DFT results

GGA-PBEsol predicts that chromium diboride [P63/mmc] has a theoretical bandgap energy of 0.00 eV. Experimentally, CrB2 (P6/mmm) has a band gap of 0 eV (a metal, no gap). WC gives HfZr2Al [Fm-3m] a theoretical bandgap energy of 0.00 eV. GGA-PBE predicts that PtPdSi2 [Pmn21] (uniaxially strained by +2.4% along [100]) has a theoretical bandgap energy of 0.00 eV. HSE06@PBE predicts that SnGeO4 [Cmmm] (uniaxially strained by -1.5% along [010]) has a theoretical bandgap energy of 2.42 eV. r²SCAN gives Mn2Pt3Ni3 [P4mm] a theoretical bandgap energy of 0.00 eV. HSE06@PBE gives alpha-germanium(II) sulfide a theoretical bandgap energy of 1.68 eV. As measured, it has a band gap of 1.6 eV. r²SCAN predicts that SnGe3Si2N8 [Pm] has a theoretical bandgap energy of 2.77 eV. GGA-PBE predicts that PtNiGeSi [Pm] (+2% (010) biaxial strain, out-of-plane dimension fixed) has a theoretical bandgap energy of 0.00 eV. rVV10 gives a 2D sheet of W2Te3S (+3% in-plane biaxial strain) a theoretical bandgap energy of 0.95 eV. GGA-PBE predicts that SnHf3O8 [P3m1] has a theoretical bandgap energy of 3.98 eV. revTPSS gives TaZrC [P3m1] a theoretical bandgap energy of 0.00 eV. GW (G0W0@PBEsol) predicts that Li2ZnGeO4 [C2/m] has a theoretical bandgap energy of 4.85 eV. PBE+D3 predicts that InGaTe2 [P-6m2] has a theoretical bandgap energy of 0.25 eV. mBJ predicts that SnCSiO6 [P2] has a theoretical bandgap energy of 5.09 eV. r²SCAN gives Ge8S2Se5Te [Pm] (uniaxially strained by +1% along [100]) a theoretical bandgap energy of 0.85 eV. GGA-PBEsol predicts that Ag4In2SnSb [Pmm2] (at a pressure of 4.5 GPa) has a theoretical bandgap energy of 0.00 eV.